ScInAl₂N₄ [Pm, No. 6], +1.5% biaxial strain in the (100) plane by PBEsol → cell volume per atom 12.6 A^3/atom
Mo₃RuPd₂Si₃ [P3m1, No. 156] by PBE → cell volume per atom 16.8 A^3/atom
awaruite (Ni₃Fe), at 2.5 GPa by MACE-MPA-0 (machine-learned potential) → cell volume per atom 11.0 A^3/atom [lab value: Ni3Fe (Pm-3m) at ambient pressure: volume 11.14 Å³/atom (diffraction)]
wurtzite InAs [P6₃mc, No. 186] by PBEsol → cell volume per atom 28.2 A^3/atom [lab value: InAs (F-43m): volume 27.79 Å³/atom (diffraction)]
LaScAl₂O₆ [P4/mmm, No. 123] by SevenNet-l3i5 (machine-learned potential) → cell volume per atom 10.3 A^3/atom
Cu₂GeO₄ [I-42m, No. 121] by PBEsol → cell volume per atom 11.6 A^3/atom
alpha-GeTe [R3m, No. 160], +2.25% biaxial strain in the (0001) plane by PET-OMAD-S (machine-learned potential) → cell volume per atom 26.5 A^3/atom [lab value: unstrained GeTe (Fm-3m): volume 27.27 Å³/atom (diffraction)]
SnSi5C6 [P3m1], -0.8% biaxial strain in the (0001) plane by PBE → cell volume per atom 11.3 A^3/atom
beta-NaS [P6₃/mmc, No. 194], +1% uniaxial strain along [0001] by PBE+D3(BJ) → cell volume per atom 21.4 A^3/atom [lab value: unstrained NaS (R-3m): volume 26.23 Å³/atom (diffraction)]
Co₃NiGe₄ [R3, No. 146], -1.6% biaxial strain in the (0001) plane by PET-OMAD-S (machine-learned potential) → cell volume per atom 11.8 A^3/atom
In₁₀GaSn [C2, No. 5], -1.2% biaxial strain in the (001) plane by MACE-MPA-0 (machine-learned potential) → cell volume per atom 26.7 A^3/atom
epsilon-In₂S₃ by PBE → cell volume per atom 22.9 A^3/atom [lab value: volume 21.83 Å³/atom (diffraction)]
BaGa₂As₂ [P2₁/c, No. 14], -1.2% biaxial strain in the (001) plane by PBE → cell volume per atom 26.5 A^3/atom [lab value: unstrained BaGa2As2 (P21/c): volume 25.62 Å³/atom (200 K, diffraction)]
rock-salt GeSe [Fm-3m, No. 225] by WC → cell volume per atom 22.3 A^3/atom [lab value: GeSe (Pnma): volume 22.57 Å³/atom (diffraction)]
ScBa₂TaO₆ [Pmm2, No. 25] by SevenNet-0 (machine-learned potential) → cell volume per atom 14.5 A^3/atom
alpha-LiIO₃, -2% biaxial strain in the (0001) plane by PW91 → cell volume per atom 13.0 A^3/atom [lab value: unstrained LiIO3 (P63): volume 13.44 Å³/atom (diffraction)]
ordered GaSb₀.₇₅As₀.₂₅ [P-43m, No. 215], +1% uniaxial strain along [001] by SevenNet-l3i5 (machine-learned potential) → cell volume per atom 28.1 A^3/atom
MnCo2Ni [Pmma] by MEAM (force field) → cell volume per atom 11.2 A^3/atom
AlCu [R-3m, No. 166] by PBEsol → cell volume per atom 13.4 A^3/atom [lab value: AlCu (C2/m): volume 14.03 Å³/atom (diffraction)]
IrPtAl₂ [P4/mmm, No. 123], +3% biaxial strain in the (001) plane by PBE → cell volume per atom 14.4 A^3/atom
SiC [P3m1, No. 156] by PET-OMat-S (machine-learned potential) → cell volume per atom 11.1 A^3/atom [lab value: SiC (R3m): volume 10.35 Å³/atom (diffraction)]
AgLiS [Cmcm, No. 63], -2% biaxial strain in the (010) plane by PBE+D3(BJ) → cell volume per atom 17.1 A^3/atom
tetragonal WSi₂ [I4/mmm, No. 139] by MACE-MPA-0 (machine-learned potential) → cell volume per atom 13.5 A^3/atom [lab value: volume 13.48 Å³/atom (diffraction)]
Ga₂AlN₃ [R3, No. 146] by AM05 → cell volume per atom 11.2 A^3/atom
In2AuSb3 [Cm], Imm2 order by PET-OMat-S (machine-learned potential) → cell volume per atom 34.3 A^3/atom
Cd₂ZnSSe₂ [Cm, No. 8], +2% biaxial strain in the (100) plane by SevenNet-0 (machine-learned potential) → cell volume per atom 26.9 A^3/atom
ordered In₀.₇₅Ga₀.₂₅N [P3m1, No. 156] by PBEsol → cell volume per atom 14.5 A^3/atom
hcp Cu [P63/mmc], +0.8% biaxial strain in the (0001) plane by PBE → cell volume per atom 12.2 A^3/atom [lab value: unstrained Cu (Fm-3m): volume 11.81 Å³/atom (diffraction)]
γ-Si₃N₄ [Fd-3m, No. 227], -0.8% biaxial strain in the (110) plane by PET-OMAD-S (machine-learned potential) → cell volume per atom 8.2 A^3/atom [lab value: unstrained Si3N4 (P63/m): volume 10.39 Å³/atom (150 K, diffraction)]
Mo₃ReS₈ [P-6m2, No. 187] by GFN1-xTB (tight binding) (remark: doubtful: it relaxed to a cell whose proportions differ from the given one's by over 8%) → cell volume per atom 17.7 A^3/atom
GaAlN2 [Pmn21], +2.4% uniaxial strain along [100] by PET-OMat-S (machine-learned potential) → cell volume per atom 11.3 A^3/atom
Al₂NP [R3m, No. 160], +0.8% uniaxial strain along [1-100] by r²SCAN+D3(BJ)-ATM → cell volume per atom 14.9 A^3/atom